Calculated properties

| crystal | symmetry | system | expt. | method | remark | result |
|---|---|---|---|---|---|---|
| trigonal MnCoNi intermetallic | P3m1 | - | - | PBE | - | total magnetic moment per atom 1.3 μ_B/atom |
| rhombohedral magnesium cadmium zinc selenide (Mg2CdZnSe4) | R-3m | - | - | MACE-MPA-0 (machine-learned potential) | - | lowest optical-branch frequency at the BZ center (negative for an imaginary mode) 40.48 cm-1 |
| monoclinic ordered Sc0.8In0.2N | C2/m | - | - | PBE | doubtful: it includes the strain energy of another functional's geometry | E_f -1.7 eV atom⁻¹ |
| orthorhombic hafnium oxide | Pbca | - | HfO2 (monoclinic, P21/c): smallest direct gap 5.61 eV (powder, 300 K, diffuse reflectance) | r2SCAN | - | theoretical minimum direct band gap 4.848 eV |
| B2 AuZn | Pm-3m | - | volume 15.58 Å³/atom (diffraction) | PBEsol | - | mean atomic volume 15 A^3/atom |
| TiBi2AlO6 | R3 | - | - | PBEsol | - | mass density 8.428 g/cm^3; average nearest-neighbour interatomic distance 2.006 Å; a 5.516 Å; unit-cell edge length c 13.21 Å; average distance from the Ti site to its 6 nearest neighbors 2.017 Å |
| In9Al2GaTe3Se9 | P31m | +2% biaxial strain in the (0001) plane, other dimensions held | - | MACE-MPA-0+D3(BJ) (machine-learned potential) | - | elastic strain energy 6.329 meV atom⁻¹; mean biaxial stress (tension positive) 1.587 GPa |
| YGaPSb | Pmm2 | - | - | PET-OMAD-S (machine-learned potential) | - | lowest optical-branch frequency at the BZ center (negative for an imaginary mode) 32.10 cm-1 |
| hexagonal ordered Ta0.5Nb0.5C | P-6m2 | - | - | PET-MAD-S 1.6 (machine-learned potential) | - | mean atomic volume 12 A^3/atom |
| orthorhombic ordered CoSn0.5Si0.5 | Imm2 | - | - | PBE | - | a 5.090 Å; lattice parameter b 7.970 Å; unit-cell edge length c 8.804 Å; mass density 7.383 g/cm^3; average nearest-neighbour interatomic distance 2.410 Å; shortest Sn–neighbor distance in the first coordination shell 2.516 Å |
| monoclinic nickel tungstate | - | alternating spin-up and spin-down (001) planes | NiWO4 (P2/c): ordered moment 2.25 μB (single crystal, for Ni, single-crystal neutron diffraction) | mBJ | - | largest single-site spin moment (m_max) 1.773 μB |
| trigonal Sn3S5Se | P3m1 | - | - | LDA | - | incompressibility 41 GPa |
| chromium diselenide | - | ultrathin sheet | - | r2SCAN | - | vacuum work function 6.1 eV |
| In8Te4Se3S | - | ultrathin sheet | - | PBEsol | doubtful | electron affinity (EA) 4.2 eV |
| monoclinic Ca6AuAl intermetallic | C2/m | - | - | r2SCAN+rVV10 | doubtful: it includes the strain energy of another functional's geometry | E_f -0.2 eV atom⁻¹ |
| rhombohedral lead titanium nitride (PbTiN2) | R-3m | - | - | PBE | - | a 3.196 Å; unit-cell edge length c 17.98 Å; mass density 8.868 g/cm^3; average nearest-neighbour interatomic distance 2.267 Å; shortest Pb–neighbor distance in the first coordination shell 2.668 Å; maximum first-shell bond length around lead 2.668 Å |